Simulation summary

When Zr2NbO6 (P-3m1) is calculated with MACE-MPA-0 (machine-learned potential), the Hill shear modulus is 86.59 GPa, the Young's modulus (Voigt–Reuss–Hill average) is 232.8 GPa, the elastic stiffness coefficient c11 is 362.4 GPa, the elastic stiffness coefficient c12 is 161.5 GPa, the elastic stiffness coefficient c13 is 219.9 GPa and the elastic stiffness coefficient c33 is 310.4 GPa.
Experimentally, unstrained Ca2SiO4 (P21/c) has a volume of 12.38 Å³/atom (diffraction). We ran MACE-MPA-0+D3(BJ) (machine-learned potential) on Ca2SiO4 (P21/c) (-3% uniaxial strain along [100]) and found that its atomic volume is 13 Å³ per atom.
When Sn2SSe (Pmn21) (+2% biaxial strain in (010), no Poisson relaxation) is calculated with rev-vdW-DF2, the energy relative to the unstrained structure is 4.894 meV atom⁻¹ and the ⟨σ∥⟩ (tension positive) is 1.581 GPa.
We ran PET-MAD-S 1.6+D3(BJ) (machine-learned potential) on InGa6As7 (R3m) (+0.8% biaxial strain in the (11-20) plane) and found that its atomic volume is 24 Å³ per atom.
When Pb2Sn3Si (Cm) is calculated with PET-OMat-S (machine-learned potential), the compression modulus is 35 GPa.
We ran DFT-PBE on wurtzite BP (P63mc) (+1% isotropic strain within the (0001) plane) and found that its wavenumber of the lowest-lying optical phonon at the Brillouin zone centre (negative if imaginary) is 214.2 1/cm.
We ran PBE+D3(BJ) on Mo2WNbS8 (Cm) (uniaxial [010] strain of +1.2%) and found that its longest W–neighbour distance in the first coordination sphere is 2.414 Å and its mean transverse strain ε_trans is -0.242 %.
When 3C-SiC (F-43m) (-1.5% uniaxial strain along [001]) is calculated with SCAN, the wavenumber of the lowest-lying optical phonon at the Brillouin zone centre (negative if imaginary) is 791.4 1/cm.
We ran DFT-PBE on ZrSiS (P4/nmm) (under uniaxial strain of +1.6% in the [100] direction, other dimensions fixed) and found that its energy relative to the unstrained structure is 3.266 meV atom⁻¹ and its uniaxial normal stress (compression negative) is 3.889 GPa.
When WFe2Sr3O9 (P63/mmc) is calculated with PBE+U, the atomic volume is 13 Å³ per atom.
We ran SevenNet-0 (machine-learned potential) on Cu3IrN (Pm-3m) (remark: without LO-TO splitting) and found that its maximum zone-center phonon frequency (no LO-TO splitting) is 555 1/cm.
We ran rigid-ion Morse (force field) on AlFe3O6 (R3) (uniaxial [0001] strain of +0.8%) and found that its atomic volume is 9 Å³ per atom.
We ran DFT-PBEsol on MoW2Ta2N5 (P3m1) (+2.4% biaxial strain in (0001), no Poisson relaxation) (remark: doubtful: the k-mesh, or the interpolation on it, may be too coarse) and found that its density of states N(E) averaged over approximately EF ± 0.2 eV is 0.419 states/eV per atom.
We ran GW (G₀W₀@PBE) on wurtzite MgS (+1.6% isotropic strain within the (0001) plane) and found that its theoretical bandgap energy is 4.9 eV.
We ran DFT-PBEsol on Zn2STe (R3m) (+1.5% uniaxial strain along [0001]) (remark: without LO-TO splitting) and found that its maximum zone-center phonon frequency (no LO-TO splitting) is 299 1/cm.
We ran BLYP on Zn13Mg (Fm-3c) and found that its density of states N(E) averaged over approximately EF ± 0.4 eV is 0.154 states/eV per atom.
When Sr2TiNbO6 (P4/mmm) (-2% biaxial strain in the (001) plane) is calculated with DFT-PBE, the lattice constant a is 3.927 Å, the lattice parameter c is 8.104 Å, the mass density is 5.475 g/cc, the mean nearest-neighbour (NN) spacing is 2.128 Å, the shortest bond length from Nb to its first coordination sphere is 1.963 Å and the longest Nb–neighbour distance in the first coordination sphere is 2.033 Å.
We ran DFT-PBE on Sn3SrBa2O9 (P-3m1) (in the unit cell of Ba2SrTi3O9) and found that its theoretical bandgap energy is 1.7 eV.
When Cu3AuMg2 (R-3m) (-0.75% isotropic strain within the (0001) plane) is calculated with EAM (force field), the energy relative to the unstrained structure is 0.754 meV atom⁻¹ and the ⟨σ∥⟩ (tension positive) is -1.017 GPa.
As measured, unstrained Pt3In (Pm-3m) has a volume of 15.86 Å³/atom (diffraction). We ran SevenNet-l3i5 (machine-learned potential) on L12 Pt3In (Pm-3m) (+0.8% biaxial strain in the (111) plane) and found that its atomic volume is 17 Å³ per atom.
When m-ZrO2 (-0.5% isotropic strain within the (010) plane) is calculated with PET-OMat-S (machine-learned potential), the energy relative to the unstrained structure is 0.468 meV atom⁻¹ and the ⟨σ∥⟩ (tension positive) is -1.180 GPa.
We ran HSE06@PBE on Y2Si2O7 (P21/m) and found that its theoretical bandgap energy is 7.1 eV.
As measured, PdCo (phase not stated) has an ordered moment of 2 μB (for Co, neutron diffraction). When PdCo (P-6m2) is calculated with DFT (r2SCAN), the density of states N(E) averaged over approximately EF ± 0.2 eV is 0.892 states/eV per atom, the mean Fermi velocity ⟨vF⟩ is 3.702 10⁵ m/s, the spin polarization near the Fermi level is -72.50 % and the largest on-site spin moment is 2.081 μB.
When HfN (Fm-3m) is measured, the shear modulus is 202 GPa (cubic), the Young's modulus is 420 GPa (ceramic, 298 K, stoichiometric, porosity unknown), the C11 is 679 GPa (295 K, neutron scattering) and the C12 is 119 GPa (rock salt). We ran DFT-PBE on rock-salt HfN and found that its density of states N(E) averaged over approximately EF ± 0.2 eV is 0.310 states/eV per atom, its mean Fermi velocity ⟨vF⟩ is 10.70 10⁵ m/s, its Hill shear modulus is 159.7 GPa, its Young's modulus (Voigt–Reuss–Hill average) is 400.8 GPa, its elastic stiffness coefficient c11 is 595.2 GPa and its elastic stiffness coefficient c12 is 111.0 GPa.